Simulation summary

| Crystal | Space group | Case | Method | Remark | Result | experiment |
|---|---|---|---|---|---|---|
| AgBC4N4 (silver tetracyanoborate) | P-43m, No. 215 | point defect Se_N, 1 in 16 | r2SCAN+D3(BJ) | - | net spin magnetization integrated over the cell 1 μ_B; max. atomic spin moment ms 0.408 μ_B | - |
| TaMoN2 | P-3m1 | (11-20) surface, 4.3 Å film | DFT-PBEsol | - | electron work function 4.05 eV | - |
| (010)-oriented CuSnBiTe3 surface | P21/m, No. 11 | 4.2 Å film | DFT (r2SCAN) | - | ⟨dNN⟩ 2.700 Å; height difference between the highest and lowest nuclei in the film 3.381 Å; minimum atomic pair distance r_min 2.440 Å | - |
| InGa4PAs4 | R3m | (11-20) surface, 8.1 Å film | DFT-PBEsol | - | E_vac − E_CBM 4.04 eV | - |
| BaOsFeO6 | P312, No. 149 | neutral point defect v_O, 27-atom cell | DFT-PBEsol | doubtful | density of states within about 0.4 eV of the Fermi energy 0.481 states/eV per atom; spin polarization around the Fermi energy -40.32 %; net spin magnetization integrated over the cell 2.019 μ_B; max. atomic spin moment ms 2.192 μ_B | - |
| (110)-oriented Ti4CN3 surface | P2/c, No. 13 | 7.6 Å film | DFT (r2SCAN) | - | γ_surf 2.29 J/m^2 | - |
| K2H6CoP2O8 | C2/m, No. 12 | point defect S_O (2-fold site), 1 in 16 | hybrid DFT (HSE06) | - | a 12.82 Å; length of lattice vector b 5.458 Å; lattice constant c 7.582 Å; mean dopant–neighbour distance over the 2 closest atoms 1.640 Å; volumetric strain based on volume per atom 4.579 % | - |
| CsRbPdS2 | Imm2 | (010) surface, 11.0 Å film | hybrid DFT (HSE06) | - | theoretical energy band gap 1.43 eV | - |
| chalcopyrite CuBS2 | - | point defect Pt_B, 1 in 8 | DFT-PBEsol | - | theoretical widest DOS gap near the Fermi level EF 1.161 eV; theoretical HOMO-LUMO energy gap ΔEHL 0.000 eV | CuBS2 (I-42d): optical gap 3.61 eV (at an unstated temperature, by diffuse reflectance, on a powder) |
| SbAs3P12 | R3m, No. 160 | - | HSE06+D3(BJ) | doubtful: it includes the strain energy of another functional's geometry | ΔE_mix vs. R3m AsP3 and R3m SbP3 5.523 meV per atom | - |
| YAgAl | P-62m, No. 189 | - | DFT (r2SCAN) | - | volume 21.2 Å^3/atom | - |
| BaWO4 (barium tungstate) | P21/m, No. 11 | point defect N_O (site 2 of 3), 1 in 16 | PBEsol+SOC | - | net spin magnetization integrated over the cell 0.999 μ_B; max. atomic spin moment ms 0.425 μ_B; max. abs. orbital moment on a single atom 0.010 μ_B | - |
| Te (tellurium) | Pm-3m, No. 221 | (001) face, 9.5 Å film | hybrid DFT (HSE06) | doubtful: it includes the strain energy of another functional's geometry | γ_surf 0.11 J/m^2 | - |
| hexagonal delafossite YCuO2 | - | point defect W_Cu, 1 in 8 | hybrid DFT (HSE06) | doubtful: the run may have ended in a false, metastable or unconverged electronic or spin state | theoretical widest DOS gap near the Fermi level EF 0.683 eV; theoretical HOMO-LUMO energy gap ΔEHL 0.000 eV | undoped YCuO2 (phase not stated): optical gap 3.5 eV |
| (110)-oriented MgMn2Rh3 surface | P4/mmm, No. 123 | 8.5 Å film | DFT-PBEsol | - | density of states within about 0.2 eV of the Fermi energy 0.989 states/eV per atom; spin polarization around the Fermi energy 38.88 %; max. atomic spin moment ms 3.679 μ_B | - |
| Hf2WTiO8 | Cmm2, No. 35 | - | PET-OMat-S (machine-learned potential) | - | wavenumber of the lowest-lying optical phonon at the Brillouin zone centre (negative if imaginary) -317.3 cm^-1 | - |
| (001)-oriented Zr4CuSe4S4 surface | F-43m, No. 216 | 10.4 Å film | SevenNet-l3i5 (machine-learned potential) | - | γ_surf 0.40 J/m^2 | - |
| W (tungsten) | Pm-3n, No. 223 | point defect Na_W (14-fold site), 1 in 32 | DFT (r2SCAN) | - | substitution energy 4.45 eV | - |
| Ni4Au2Sn7 | - | (001)-cut slab, about 8 Å thick (on the ordered crystal's own axes) | HSEsol | - | theoretical energy band gap 0.00 eV | - |
| In4Al4AsP5Sb2 | P1, No. 1 | - | HISS | doubtful: it includes the strain energy of another functional's geometry | ΔE_mix vs. Cm In2Al2P3Sb and Cm In2Al2As3Sb 5.591 meV per atom | - |
| Ba2GeTe2F2 | P-4m2, No. 115 | neutral point defect Te_Ge, 28-atom cell | DFT (r2SCAN) | - | average outward relaxation of the first-neighbor shell around the defect 0.172 Å; maximum displacement of a host atom from its unrelaxed position 0.201 Å | - |
| SrCa5SSe3Te2 | Cm, No. 8 | - | SevenNet-0 (machine-learned potential) | - | E_f -1.90 eV/atom | - |
| (110)-oriented Ti3Ru surface | Fm-3m, No. 225 | 8.8 Å film | PET-OMat-S (machine-learned potential) | - | γ_surf 1.66 J/m^2 | - |
| Ge6SiC | P1 | neutral C vacancy, 32-atom cell | AM05 | - | density of states within about 0.4 eV of the Fermi energy 0.186 states/eV per atom | - |
| Zr5Sn3Si | P63/mcm | Al substituting for Si, 1 in 4 | DFT (r2SCAN) | - | substitution energy 0.99 eV | - |
| (010)-oriented Pt6Ni5P surface | Immm, No. 71 | 10.4 Å film | hybrid DFT (HSE06) | - | density of states within about 0.2 eV of the Fermi energy 0.276 states/eV per atom; spin polarization around the Fermi energy 8.98 %; max. atomic spin moment ms 1.487 μ_B | - |
| Ca3Al2O6 (tricalcium aluminate) | I4/mmm, No. 139 | point defect P_O (next to 1 Al), 1 in 30 | hybrid DFT (HSE06) | doubtful: the run may have ended in a false, metastable or unconverged electronic or spin state | theoretical widest DOS gap near the Fermi level EF 3.110 eV; theoretical HOMO-LUMO energy gap ΔEHL 0.000 eV | - |
| ordered CsCl0.75Br0.25 | Pm-3m, No. 221 | point defect Se_Br, 1 in 4 | DFT (r2SCAN) | - | net spin magnetization integrated over the cell 1 μ_B | - |
| SrHf2N3 | C2/m, No. 12 | point defect Cl_N (4-fold site), 1 in 15 | hybrid DFT (HSE06) | - | density of states within about 0.4 eV of the Fermi energy 0.195 states/eV per atom | - |
| (11-20)-oriented BaNi3 surface | R-3m, No. 166 | 12.2 Å film | hybrid DFT (HSE06) | - | density of states within about 0.2 eV of the Fermi energy 0.443 states/eV per atom | - |
| (101)-oriented TaW6 surface | I4/mmm, No. 139 | 9.4 Å film | DFT-PBEsol | - | γ_surf 4.23 J/m^2 | - |
| SrRh6Sn3As | P-6m2, No. 187 | neutral point defect v_Sn, 33-atom cell, from the pure elements | DFT-PBEsol | - | formation energy E_f 3.68 eV | - |